First-principles data

1T-PtS2 (P-3m1) by rev-vdW-DF2 -> volume 18.2 Å³ per atom; vs experiment: volume 18.26 Å³/atom (diffraction)
Sc4Ir8Al3Si (Pm-3m) by r2SCAN -> magnetic moment 0.00 μB per atom
AlGe₃Ni₈ (001) surface (No. 6), treated as non-magnetic by r2SCAN -> surface energy 1.66 J/m²
Mg3NiSi2O8 (R-3m), temperature: 300 by r²SCAN+U -> share of the heat-carrying phonons' scattering that is by four-phonon collisions at 300 K by the Boltzmann equation in r2SCAN+U 3.0 %, free path beyond which half of the heat is carried at 300 K by the Boltzmann equation in r2SCAN+U 76.3 nm
TaC (P63/mmc), (20-23) surface by r2SCAN -> surface energy 2.70 J/m²; vs experiment: TaC (phase not stated): mean surface energy 1.29 J/m² (1373 K)
La₂Mo₂NbO₁₂Tl (No. 2), temperature: 300 by Boltzmann equation in r²SCAN -> mean lattice thermal conductivity at 300 K by the Boltzmann equation in r2SCAN 0.95 W/(m K), lattice thermal conductivity in its worst direction at 300 K by the Boltzmann equation in r2SCAN 0.64 W/(m K), ratio of the best direction's lattice thermal conductivity to the worst's at 300 K by the Boltzmann equation in r2SCAN 1.79, mean width of the phonons, as a share of their frequency, in r2SCAN at 300 K 4.0 %, share of the lattice thermal conductivity that is tunnelling between modes at 300 K by the Boltzmann equation in r2SCAN 47.41 %
FeKO₄Pt (No. 10), temperature: 300 by Boltzmann equation in the hybrid HSE06 -> mean width of the phonons, as a share of their frequency, at 300 K by the Boltzmann equation in HSE06 2.51 %, share of the lattice thermal conductivity that is tunnelling between modes at 300 K by the Boltzmann equation in HSE06 2.28 %
AuBa₅O₁₂P₃ (No. 176), temperature: 300 by Boltzmann equation in the hybrid HSE06 -> mean lattice thermal conductivity at 300 K by the Boltzmann equation in HSE06 0.66 W/(m K), lattice thermal conductivity in its worst direction at 300 K by the Boltzmann equation in HSE06 0.63 W/(m K), ratio of the best direction's lattice thermal conductivity to the worst's at 300 K by the Boltzmann equation in HSE06 1.13, mean width of the phonons, as a share of their frequency, in HSE06 at 300 K 7.1 %, share of the lattice thermal conductivity that is tunnelling between modes at 300 K by the Boltzmann equation in HSE06 45.01 %